Calculations on KSr3PtO6 (R-3c) with r2SCAN yield a 3p-projected electron count per K site in the occupied bands of 5.9, a centre of gravity of the occupied K 3p states with respect to the Fermi energy of -12.32 eV, a 5d-projected electron count per Pt site in the occupied bands of 7.4, a centre of gravity of the occupied Pt 5d states with respect to the Fermi energy of -4.30 eV, a 2p-projected electron count per O site in the occupied bands of 5.1 and a centre of gravity of the occupied O 2p states with respect to the Fermi energy of -2.24 eV. With r2SCAN, we obtain for Al5 Au7 (#12) a 5d-projected electron count per Au site in the occupied bands of 9.6, a centre of gravity of the occupied Au 5d states with respect to the Fermi energy of -5.49 eV, a 3p-projected electron count per Al site in the occupied bands of 2.3 and a centre of gravity of the occupied Al 3p states with respect to the Fermi energy of -4.56 eV. With r2SCAN, we obtain for Ir5 La12 Pt2 (#12) an average Bader volume of La of 28.1 Å3, an average Bader volume of Ir of 37.5 Å3 and an average Bader volume of Pt of 34.0 Å3. With HSE06, we obtain for Be4 Cl1 H7 (#31) a calculated bandgap energy of 7.13 eV. With r2SCAN+rVV10, we obtain for As2 Cs3 Ga1 (#14) a V/N of 39.3 Å³/atom. When it is measured, the volume is 40.30 Å³/atom (diffraction). With r2SCAN, we obtain for Ba13 Ca2 (#2) (remark: metallic, and in good metals electrons carry most of the heat) a B/G of 1.45, a speed of longitudinal sound waves of 2.27 km s⁻¹, a sound velocity v_T (shear mode) of 1.36 km s⁻¹, a mean sound velocity v_m of 1.50 km s⁻¹, a θ_D of 112 K and a minimum lattice thermal conductivity of 0.18 W/(m K). Calculations on As1 Ca1 (#189) with r2SCAN+rVV10 yield an average partial charge on calcium by Bader partitioning of 1.42 e and an average partial charge on arsenic by Bader partitioning of -1.42 e. With r2SCAN+rVV10, we obtain for Sr2PtSb2 (C2/m) an unscreened plasma frequency of 2.32 eV, an rms electron group velocity at E_F of 3.28 ×10⁵ m/s, a ρ_0λ product of 37.1 ×10⁻¹⁶ Ω m², a minimum plasma frequency of 1.60 eV, a max. plasma freq. of 2.99 eV and a resistivity–mean free path product along the best axis of 28.7 ×10⁻¹⁶ Ω m². With r2SCAN, we obtain for Ag3 Ca2 Ge4 In1 (#115) a 3d-projected local density of states at the Fermi level per eV per calcium atom of 0.17, a 4d-projected local density of states at the Fermi level per eV per silver atom of 0.072, a 5s-projected local density of states at the Fermi level per eV per indium atom of 0.010, a 5p-projected local density of states at the Fermi level per eV per indium atom of 0.050, a 4s-projected local density of states at the Fermi level per eV per germanium atom of 0.049 and a 4p-projected local density of states at the Fermi level per eV per germanium atom of 0.38. With r2SCAN, we obtain for Al1 Ga1 Pd4 Sc2 (#164) an unscreened Drude plasma frequency ħω_p of 5.00 eV, a lowest bare plasma energy over all polarisations of 3.92 eV, a lowest bulk plasmon energy of 12.40 eV, a plasmonic quality factor −ε_1/ε_2 at 633 nm of 0.19, a fraction of incident sunlight absorbed by an opaque specimen of 40 % and a VLT (10 nm film) of 43 %. With r2SCAN, we obtain for Cu2 O4 Zn1 (#57) a formation energy of -0.86 eV atom⁻¹. Calculations on Cr2 I1 O4 P1 (#14) with r2SCAN+U yield an electric field gradient V_zz at P of -2.49 ×10²¹ V/m², an EFG asymmetry parameter η at the P site of 0.09, an electric field gradient V_zz at I of 15.7 ×10²¹ V/m², an EFG asymmetry parameter η at the I site of 0.84, an I quadrupolar coupling constant C_Q (absolute value) of 261 MHz and a highest I NQR frequency of 70.8 MHz. Calculations on Sc3Hf2ZrN6 (C2/m) with r2SCAN yield a 3d-projected electron count per Sc site in the occupied bands of 1.5, a centre of gravity of the occupied Sc 3d states with respect to the Fermi energy of -4.09 eV, a 5d-projected electron count per Hf site in the occupied bands of 2.2, a centre of gravity of the occupied Hf 5d states with respect to the Fermi energy of -4.82 eV, a 4d-projected electron count per Zr site in the occupied bands of 2.4 and a centre of gravity of the occupied Zr 4d states with respect to the Fermi energy of -4.44 eV. With r2SCAN shifted to the HSE06 gap, we obtain for Ge1 La1 O5 Sc1 (#15) a photon energy at which the direct absorption coefficient reaches 1 μm⁻¹ of 5.85 eV, a calculated energy difference ΔE (absorption onset minus band gap) of 0.17 eV, a photon energy at which the direct absorption coefficient reaches 10 μm⁻¹ of 6.50 eV, a direct absorption coefficient at 589 nm of 0.00 per μm and a theoretical maximum power conversion efficiency of a 0.5 μm thick solar cell from direct absorption of 0.0 %. With r2SCAN, we obtain for As2 Ga1 Nb5 (#140) an absorption cross section per unit volume of a small sphere in water from 400 to 700 nm of 12 μm²/μm³ and an absorption cross section per unit volume of a small sphere in water from 700 to 1350 nm of 3.9 μm²/μm³. With r2SCAN, we obtain for Mo1 N4 Sr2 Zn1 (#59) an electric field gradient V_zz at Sr of 10.3 ×10²¹ V/m², an EFG asymmetry parameter η at the Sr site of 0.68, a Sr quadrupolar coupling constant C_Q (absolute value) of 76.1 MHz, a highest Sr NQR frequency of 12.2 MHz, an electric field gradient V_zz at Zn of -3.08 ×10²¹ V/m² and an EFG asymmetry parameter η at the Zn site of 0.70. Calculations on Al1 O8 Rb1 Ti3 (#8) with r2SCAN yield a formation energy of -3.19 eV atom⁻¹. Calculations on Mn3 O7 Zn1 (#148) with r2SCAN+U yield a depth of the opposite-spin VBM below the overall VBM of 0.30 eV and an absolute difference between majority- and minority-spin CBM energies of 0.64 eV. With r2SCAN, we obtain for In2 Pd3 Pt1 Y2 (#156) a K_0 of 115 GPa. With r2SCAN, we obtain for Co1 Ni1 Rh2 (#123) a real permittivity ε′ at 633 nm of -15 and an ε_2 at 633 nm of 32. Calculations on Li2O2 (P-6m2) with r2SCAN yield a density of states effective mass for electrons of 1.6 m_e, an effective density of states for electrons at T = 300 K of 5.1e+19 cm^-3, an energy separation between the two lowest conduction bands of 4.90 eV, an effective mass of holes of 2.7 m_e, a m_h* (DOS) of 4.4 m_e and an effective density of states for holes at T = 300 K of 2.3e+20 cm^-3. Calculations on Ag1 Cd1 Cu1 Si1 Te4 (#82) with r2SCAN+rVV10 yield a m_e* (∥ ab) of 0.11 m_e and an electron m* (∥ c) of 0.11 m_e. With r2SCAN, we obtain for Co2 La3 Mg2 (#12) a 5d-projected electron count per La site in the occupied bands of 2.5, a centre of gravity of the occupied La 5d states with respect to the Fermi energy of -1.47 eV, a 4f-projected electron count per La site in the occupied bands of 0.1, a centre of gravity of the occupied La 4f states with respect to the Fermi energy of -1.16 eV, a 3d-projected electron count per Co site in the occupied bands of 7.8 and a centre of gravity of the occupied Co 3d states with respect to the Fermi energy of -2.32 eV. Calculations on double perovskite Y2CoRuO6 with HSE06 yield a maximum absolute local magnetic moment on Co (atomic-sphere integration) of 2.60 μB and a maximum absolute local magnetic moment on Ru (atomic-sphere integration) of 1.17 μB. In experiments on it, the ordered moment is 1.71 μB (for Co) and the ordered moment is 0.51 μB (for Ru).